{"formula": "Ga₅As₂Sb₃", "sg": "Cm", "xc": "r2SCAN meta-GGA", "volume per atom [Å³/atom]": 26.3}
{"formula": "PbZnTe₂", "sg": "R3m", "xc": "MACE-MPA-0+D3(BJ) (machine-learned potential)", "volume per atom [Å³/atom]": 33.3}
{"formula": "Ba₂MgBi₂", "sg": "Cmc2₁", "xc": "HSE06 hybrid DFT", "volume per atom [Å³/atom]": 40.4}
{"formula": "Ni₂TeSe₃", "sg": "R3̄m", "xc": "optPBE-vdW", "volume per atom [Å³/atom]": 21.3}
{"formula": "Ta5Cu", "sg": "P-1", "xc": "PET-OMat-S (machine-learned potential)", "volume per atom [Å³/atom]": 17.4}
{"formula": "Ga₂Al₂P₃As", "sg": "Cmm2", "xc": "GFN1-xTB (tight binding)", "volume per atom [Å³/atom]": 22.0}
{"formula": "Mg₄Ag₃", "sg": "I4/mmm", "xc": "MACE-MPA-0 (machine-learned potential)", "volume per atom [Å³/atom]": 19.1}
{"formula": "Zr₃Au₂In", "sg": "P4/mmm", "xc": "PET-OMAD-S (machine-learned potential)", "volume per atom [Å³/atom]": 19.7}
{"formula": "Sc₈C₂BiPb₃", "sg": "Amm2", "xc": "GGA-PBEsol", "remark": "doubtful: it relaxed to a cell whose proportions differ from the given one's by over 8%", "volume per atom [Å³/atom]": 21.1}
{"formula": "In₅Cl₃I₂", "sg": "C2/m", "xc": "r2SCAN meta-GGA", "volume per atom [Å³/atom]": 36.2}
{"formula": "CaNb₂Ru₃", "sg": "P4/mmm", "xc": "r²SCAN+SOC", "volume per atom [Å³/atom]": 17.2}
{"formula": "Ca4PtAu", "sg": "P4/mmm", "xc": "r2SCAN meta-GGA", "volume per atom [Å³/atom]": 29.4}
{"formula": "SiGe", "sg": "P2₁/m", "xc": "SevenNet-l3i5 (machine-learned potential)", "volume per atom [Å³/atom]": 22.0}
{"formula": "Sc₂TeSe", "sg": "R3̄m", "xc": "PET-OMAD-S (machine-learned potential)", "volume per atom [Å³/atom]": 22.0}
{"formula": "NiAs-type AlAs", "sg": "P63/mmc", "xc": "DFT-LDA", "volume per atom [Å³/atom]": 17.8, "lab value": "AlAs (F-43m): volume = 22.67 Å³/atom (diffraction)"}
{"formula": "Sn₄Ge₃C", "sg": "Cm", "xc": "PET-OMAD-S (machine-learned potential)", "volume per atom [Å³/atom]": 24.8}
{"formula": "Ag₄CuS₂", "sg": "R3̄m", "xc": "GGA-PBEsol", "volume per atom [Å³/atom]": 17.4}
{"formula": "Hf5CuZn4", "sg": "P4/mmm", "xc": "MACE-MPA-0 (machine-learned potential)", "volume per atom [Å³/atom]": 17.7}
{"formula": "Y₂Cr₂C₃", "sg": "C2/m", "xc": "r2SCAN meta-GGA", "volume per atom [Å³/atom]": 13.4}
{"formula": "Sr6AsP3", "sg": "Cm", "xc": "GGA-PBEsol", "volume per atom [Å³/atom]": 30.1}
{"formula": "HfTe", "sg": "P4/nmm", "xc": "optB88-vdW", "volume per atom [Å³/atom]": 25.2}
{"formula": "La₂CrFeB₈", "sg": "Amm2", "xc": "r2SCAN meta-GGA", "volume per atom [Å³/atom]": 10.8}
{"formula": "La2Rh2Au", "sg": "P2/m", "xc": "HSE06 hybrid DFT", "volume per atom [Å³/atom]": 23.2}
{"formula": "ScZnSn", "sg": "Pnma", "xc": "r2SCAN meta-GGA", "volume per atom [Å³/atom]": 20.2}
{"formula": "Ca₂CdI₆", "sg": "C2/m", "xc": "HSE06+D3", "volume per atom [Å³/atom]": 40.6}
{"formula": "Y3ScAl4O12", "sg": "Pm", "xc": "SevenNet-0 (machine-learned potential)", "volume per atom [Å³/atom]": 10.3}
{"formula": "NbMo₃", "sg": "R3̄m", "xc": "r2SCAN meta-GGA", "volume per atom [Å³/atom]": 16.2}
{"formula": "Ni₃Cu₂Al", "sg": "P3̄m1", "xc": "PET-OMat-S (machine-learned potential)", "volume per atom [Å³/atom]": 11.4}
{"formula": "Li6Zn5Sn", "sg": "Immm", "xc": "AM05", "remark": "doubtful: it relaxed to a cell whose proportions differ from the given one's by over 8%", "volume per atom [Å³/atom]": 14.4}
{"formula": "Nb2MoWS6Se2", "sg": "P1", "xc": "rev-vdW-DF2", "volume per atom [Å³/atom]": 19.0}
{"formula": "TaPt", "sg": "Pmma", "xc": "HSEsol", "volume per atom [Å³/atom]": 15.8}
{"formula": "Cs4K4Te3Se", "sg": "I4mm", "xc": "r2SCAN meta-GGA", "volume per atom [Å³/atom]": 46.0}